formula & space group & system & method & remark & result & observed \\
\hline
SnHgS2 & P-6m2 & - & rev-vdW-DF2 & - & a 4.134 Å; c-axis length 16.43 Å; density ρ 5.234 g/cm³; average nearest-neighbor distance 2.573 Å & - \\
AsIPbSr & No. 25 & - & PBE+D3(BJ) & - & a 4.340 Å; cell length b 5.015 Å; c-axis length 8.316 Å; density ρ 4.556 g/cm³; average nearest-neighbor distance 2.940 Å & - \\
AlCuPt$_2$ & No. 123 & - & DFT-LDA & - & a 3.925 Å; c-axis length 3.473 Å; density ρ 14.91 g/cm³; average nearest-neighbor distance 2.621 Å; minimum distance from Pt to its nearest neighbors 2.621 Å; distance from platinum to the furthest atom in its first coordination sphere 2.776 Å & - \\
Pb$_2$Pd & No. 140 & - & r²SCAN & - & a 6.939 Å; c-axis length 5.907 Å; density ρ 12.16 g/cm³; average nearest-neighbor distance 2.976 Å; minimum distance from Pd to its nearest neighbors 2.953 Å; distance from palladium to the furthest atom in its first coordination sphere 2.988 Å & a = 6.835, c = 5.821 Å (Fe2B type) \\
K2TaNbO6 & P4/mmm & +1% biaxial strain in the (001) plane & GGA-PBEsol & - & a 4.028 Å; c-axis length 7.949 Å; density ρ 5.770 g/cm³; average nearest-neighbor distance 2.164 Å; minimum distance from Nb to its nearest neighbors 1.985 Å; distance from niobium to the furthest atom in its first coordination sphere 2.014 Å & - \\
BiClTe & No. 186 & -0.8% (0001) biaxial strain & PBE+D3(BJ) & - & a 4.208 Å; c-axis length 12.57 Å; density ρ 6.408 g/cm³; average nearest-neighbor distance 2.986 Å; minimum distance from Bi to its nearest neighbors 2.973 Å; distance from bismuth to the furthest atom in its first coordination sphere 3.012 Å & unstrained BiClTe (P63mc): a = 4.241 Å \\
ScCu2InO4 & P2/m & - & GGA-PBE & - & a 5.747 Å; cell length b 3.303 Å; c-axis length 6.085 Å; density ρ 5.303 g/cm³; average nearest-neighbor distance 1.929 Å; lattice parameter β (conventional cell) 108.0 degrees & - \\
CN$_3$Nb$_2$Ta$_2$ & No. 139 & under 10 GPa pressure & r²SCAN & - & a 4.383 Å; c-axis length 8.771 Å; density ρ 11.86 g/cm³; average nearest-neighbor distance 2.172 Å & - \\
WC-type TeZr & - & +0.75% (0001) biaxial strain & GGA-PBE & - & a 3.814 Å; c-axis length 3.855 Å; density ρ 7.484 g/cm³; average nearest-neighbor distance 2.926 Å; minimum distance from Zr to its nearest neighbors 2.926 Å; distance from zirconium to the furthest atom in its first coordination sphere 2.926 Å & unstrained TeZr (P-6m2): a = 3.764, c = 3.86 Å (295 K, powder X-ray diffraction) \\
FeK$_2$O$_7$V$_2$ & No. 113 & - & PBE+U & - & a 8.763 Å; c-axis length 5.626 Å & - \\
As2Te3 & - & sheet, +1.5% uniaxial strain along a shortest lattice vector & GGA-PBEsol & - & a 4.033 Å; cell length b 9.892 Å; average nearest-neighbor distance 2.716 Å; vertical distance between the top and bottom atoms 5.981 Å; minimum distance from As to its nearest neighbors 2.635 Å; distance from arsenic to the furthest atom in its first coordination sphere 2.929 Å & - \\
Nb$_2$O$_{10}$TaV & No. 99 & - & GGA-PBEsol & - & a 5.155 Å; c-axis length 9.400 Å; density ρ 3.840 g/cm³; average nearest-neighbor distance 1.851 Å & - \\
CuO$_4$Sn$_3$ & No. 42 & - & rev-vdW-DF2 & - & a 7.637 Å; cell length b 7.657 Å; c-axis length 9.547 Å; density ρ 5.755 g/cm³; average nearest-neighbor distance 2.060 Å & - \\
AsBrNi$_2$ & No. 187 & under 5 GPa pressure & GGA-PBEsol & - & a 3.523 Å; c-axis length 5.573 Å; density ρ 7.546 g/cm³; average nearest-neighbor distance 2.418 Å; minimum distance from Ni to its nearest neighbors 2.366 Å; distance from nickel to the furthest atom in its first coordination sphere 2.574 Å & - \\
AuZn2 & I4/mmm & +0.75% uniaxial strain along [110] & GGA-PBEsol & - & a 3.311 Å; c-axis length 8.223 Å; density ρ 12.08 g/cm³; average nearest-neighbor distance 2.694 Å; minimum distance from Au to its nearest neighbors 2.713 Å; distance from gold to the furthest atom in its first coordination sphere 2.731 Å & - \\
MgMnOS & Cm & - & GGA-PBE & - & a 6.075 Å; cell length b 3.248 Å; c-axis length 6.210 Å; density ρ 3.777 g/cm³; average nearest-neighbor distance 2.221 Å; lattice parameter β (conventional cell) 114.0 degrees & - \\
ordered In$_{0.8}$Ga$_{0.2}$Sb & No. 8 & -2.4% (001) biaxial strain & GGA-PBE & - & a 14.99 Å; cell length b 4.535 Å; c-axis length 11.38 Å; density ρ 5.529 g/cm³; average nearest-neighbor distance 2.773 Å; minimum distance from In to its nearest neighbors 2.825 Å & - \\
InAlN2 & P3m1 & -3% biaxial strain in the (0001) plane & GGA-PBE & - & a 3.247 Å; c-axis length 16.71 Å; density ρ 5.544 g/cm³; average nearest-neighbor distance 1.979 Å; minimum distance from Al to its nearest neighbors 1.873 Å; distance from aluminum to the furthest atom in its first coordination sphere 1.965 Å & - \\
BaO$_6$Ru$_2$Sr & No. 44 & - & GGA-PBEsol & - & a 5.577 Å; cell length b 7.869 Å; c-axis length 5.615 Å; density ρ 7.050 g/cm³; average nearest-neighbor distance 2.101 Å & - \\
ordered Cd$_{0.5}$Zn$_{0.5}$Se & No. 156 & - & GGA-PBEsol & - & a 4.126 Å; c-axis length 6.838 Å; density ρ 5.530 g/cm³; average nearest-neighbor distance 2.492 Å & - \\
Cl$_4$Zr & No. 13 & +2.4% (010) biaxial strain & PBE+D3(BJ) & - & a 6.477 Å; cell length b 7.289 Å; c-axis length 6.357 Å; density ρ 2.722 g/cm³; average nearest-neighbor distance 2.401 Å; minimum distance from Zr to its nearest neighbors 2.327 Å & Cl4Zr (P2/c): a = 6.361, b = 7.407, c = 6.256 Å (X-ray diffraction, on the paper's own axes); unstrained Cl4Zr (P2/c): density 2.8 g/cm³ (298 K) \\
Mg$_5$O$_6$Zn & No. 65 & under 8 GPa pressure & GGA-PBEsol & - & a 4.160 Å; cell length b 12.48 Å; c-axis length 4.159 Å; density ρ 4.351 g/cm³; average nearest-neighbor distance 2.070 Å; minimum distance from Mg to its nearest neighbors 2.061 Å & - \\
glaserite-type K$_3$NaO$_8$Se$_2$ & No. 164 & +1.5% uniaxial strain parallel to [1$\bar{1}$00] & r²SCAN & - & a 5.899 Å; c-axis length 7.466 Å; density ρ 3.177 g/cm³; average nearest-neighbor distance 1.914 Å; minimum distance from Na to its nearest neighbors 2.350 Å; distance from sodium to the furthest atom in its first coordination sphere 2.391 Å & unstrained K3NaO8Se2 (P-3m1): a = 5.906, c = 7.552 Å (diffraction) \\
WMoN2 & P-3m1 & +1% biaxial strain in the (0001) plane & GGA-PBEsol & - & a 2.860 Å; c-axis length 5.660 Å; density ρ 12.75 g/cm³; average nearest-neighbor distance 2.172 Å; minimum distance from Mo to its nearest neighbors 2.180 Å; distance from molybdenum to the furthest atom in its first coordination sphere 2.180 Å & - \\
CsMoH3 & Pm-3m & - & GGA-PBEsol & - & a 4.105 Å & - \\
Pt3Cd3Sn2 & Pm & -2% biaxial strain in the (001) plane & GGA-PBEsol & - & a 5.588 Å; cell length b 4.234 Å; c-axis length 6.475 Å; density ρ 12.59 g/cm³; average nearest-neighbor distance 2.699 Å; minimum distance from Pt to its nearest neighbors 2.628 Å & - \\
Bi$_3$Eu & No. 123 & -1.5% (001) biaxial strain & GGA-PBEsol & doubtful: the k-mesh, or the interpolation on it, may be too coarse & a 4.822 Å; c-axis length 5.084 Å; average nearest-neighbor distance 3.410 Å; minimum distance from Bi to its nearest neighbors 3.410 Å; distance from bismuth to the furthest atom in its first coordination sphere 3.503 Å & - \\
Hf$_3$Mo$_3$N$_8$Nb$_2$ & No. 6 & - & GGA-PBEsol & - & a 5.055 Å; cell length b 2.944 Å; c-axis length 11.48 Å; density ρ 10.89 g/cm³; average nearest-neighbor distance 2.199 Å; lattice parameter β (conventional cell) 90.02 degrees & - \\
ordered CuS$_{0.5}$Se$_{0.5}$ & No. 156 & under 20 GPa pressure & GGA-PBE & - & a 3.661 Å; c-axis length 16.09 Å; density ρ 6.350 g/cm³; average nearest-neighbor distance 2.187 Å; minimum distance from Cu to its nearest neighbors 2.146 Å; distance from copper to the furthest atom in its first coordination sphere 2.271 Å & - \\
CsGe & Cmcm & - & GGA-PBEsol & - & a 5.622 Å; cell length b 13.45 Å; c-axis length 4.032 Å; density ρ 4.477 g/cm³; average nearest-neighbor distance 3.084 Å & CsGe (cubic, P-43n): density 4.28 g/cm³ \\
Sb4S3Se3 & Pm & +2.4% biaxial strain in the (001) plane & PBE+D3(BJ) & - & a 11.40 Å; cell length b 4.009 Å; c-axis length 11.17 Å; density ρ 5.338 g/cm³; average nearest-neighbor distance 2.605 Å; minimum distance from Sb to its nearest neighbors 2.486 Å & - \\
rhombohedral LaGaO3 & R-3c & +0.75% biaxial strain in the (0001) plane & GGA-PBEsol & - & a 5.568 Å; c-axis length 13.21 Å; density ρ 7.211 g/cm³; average nearest-neighbor distance 2.069 Å; minimum distance from Ga to its nearest neighbors 1.985 Å; distance from gallium to the furthest atom in its first coordination sphere 1.985 Å & unstrained LaGaO3 (R-3c): a = 5.543, c = 13.433 Å (diffraction); unstrained LaGaO3 (perovskite, Pnma): density 7.208 g/cm³ (from unit-cell volume) \\